Simulation summary

According to r2SCAN+D3(BJ), ordered MoS1.5Se0.5 (P3m1, No. 156) (at 1.5 GPa) has a lattice constant a of 3.188 Å, a lattice constant c of 12.24 Å, a density of 5.660 g/cm³, a mean distance to the nearest neighbour of 2.417 Å and a mean distance from the Mo site to its 6 nearest neighbours of 2.427 Å. At the PBEsol level, Zr2VNb2N5 (R3m) shows a volume of 11 Å³ per atom. At the LDA level, Ba2ZnN2 (I4/mmm) (-2% biaxial strain in the (100) plane) (remark: without LO-TO splitting) shows a highest zone-center phonon frequency of 678 cm⁻¹. At the PBE level, TiZr2O6 (P-3m1) shows a volume of 11 Å³ per atom. According to SCAN, face-centered cubic palladium has a density of states within about 0.2 eV of the Fermi level of 2.033 states/eV per atom, a mean Fermi velocity of 2.990 10⁵ m/s, a shear modulus (Hill average) of 42.83 GPa, a Young's modulus (Hill average) of 119.7 GPa, an elastic constant C11 of 223.9 GPa and an elastic constant C12 of 178.7 GPa. When Pd (Fm-3m) is measured, the shear modulus is 44.1 GPa (polycrystal, 293 K), the Young's modulus is 117 GPa (cold worked), the C11 is 227.1 GPa (fcc, 298 K) and the C12 is 176.1 GPa (fcc, 0 K). According to r2SCAN, gallium antimonide (GaSb) (I-4m2, No. 119) (at 1.5 GPa) has a calculated band gap of 0.0 eV. Experiment gives GaSb (F-43m) at ambient pressure a band gap of 0.8 eV (80 K, optical absorption edge). At the PBEsol level, ordered Cd0.2Hg0.8S (I-4m2, No. 119) shows a formation energy of -0.3 eV per atom. According to r2SCAN, Hf1 O6 Sn1 Sr2 (I4/m, No. 87) (remark: doubtful: it includes the strain energy of another functional's geometry) has a formation energy of -3.1 eV per atom. At the PBEsol level, As1 Ga1 In1 N1 (Pm, No. 6) (+0.5% uniaxial strain along [010]) shows a volume of 19 Å³ per atom. At the r2SCAN level, chalcopyrite copper gallium selenide (+2.4% biaxial strain in the (001) plane) shows a strain normal to the (001) plane of -2.850 %. At the PBE level, zinc germanium arsenide (ZnGeAs2) (R3m, No. 160) shows a density of 5.044 g/cm³, a mean distance to the nearest neighbour of 2.457 Å, a lattice constant a of 4.075 Å, a lattice constant c of 19.77 Å and a shortest distance from Zn to another atom of 2.417 Å. In the lab, ZnGeAs2 (chalcopyrite, I-42d) shows a density of 5.32 g/cm³. According to r2SCAN, Ga1 In1 O6 Sc2 (R3, No. 146) has a hole mass (harmonic mean over directions) of 1.504 m_e.